Computed values

[optPBE-vdW] full-Heusler Rh2NiSn(110) surface, 4.3 Å thin film (remark: doubtful: it includes the strain energy of another functional's geometry): surface energy = 1.4 J/m²
[DFT-HSE06] Rb2NaRhBr6 (P-3m1): lattice constant a = 7.513 Å, lattice constant c = 7.116 Å, density = 3.706 g/cm³, mean distance to the nearest neighbour = 2.749 Å, shortest distance between two atoms = 2.499 Å
[DFT-r2SCAN] V2In(110) surface (I4/mmm), 11.2 Å thin film: work function = 4.5 eV
[DFT-HSE06] InAsS3, atomically thin sheet: ionization potential = 6.2 eV
[DFT-r2SCAN] Ru2PtNi(11-20) surface (R3m), 5.3 Å thin film: mean distance to the nearest neighbour = 2.474 Å, distance between the film's outermost nuclei = 4.018 Å, shortest distance between two atoms = 2.386 Å
[PBEsol+DMFT] CsGdMnSe3 (Cmcm), neutral missing cesium atom, simulation box of 36 atoms (remark: not the ground state): largest lasting moment of a d shell in the paramagnet = 4.640 μB, largest instantaneous moment of a d shell = 4.682 μB
[DFT-r2SCAN] rhombohedral KNbO3 (R3m), Cd substituting for Nb, 1 in 7: substitution energy = 11.7 eV
[WC] LaFeSi3 (I4mm), neutral interstitial iron, simulation box of 25 atoms (remark: doubtful: the average over energy may be far from the value at the Fermi level itself, and can even change the other way): density of states within about 0.4 eV of the Fermi level = 0.503 states/eV per atom
[PET-OMat-S (machine-learned potential)] TiPt2Al (P4/mmm) (remark: without LO-TO splitting): highest zone-center phonon frequency = 326 cm⁻¹
[DFT-PBEsol] In3S4 (Fd-3m): lattice constant a = 10.99 Å [experiment: a = 10.724 Å (diffraction)]
[DFT-PBEsol] TiW2CrN2(110) surface (P4mm), 6.3 Å thin film: density of states within about 0.2 eV of the Fermi level = 0.638 states/eV per atom
[r²SCAN+SOC] ordered Mg0.5Zn0.5Pd (I4/mmm): density of states within about 0.4 eV of the Fermi level = 0.255 states/eV per atom
[DFT-HSE06] CsCuC2 (P42/mmc), neutral missing carbon atom, 32-atom supercell, referenced to the pure elements (remark: doubtful: it includes the strain energy of another functional's geometry): formation energy = 3.7 eV
[DFT (LDA)] pyrite-type palladium diselenide, lead-on-palladium substitution, 25% Pb substitution: theoretical gap between filled and empty levels = 0.000 eV
[DFT-r2SCAN] Mg2Zr4CN (P-3m1), neutral missing nitrogen atom, simulation box of 32 atoms: mean outward shift of the defect site's first shell of neighbours = 0.062 Å, largest shift of a host atom = 0.067 Å
[HSE12s] Mn2CoS5O (Cm): largest spin moment on one atom = 3.590 μB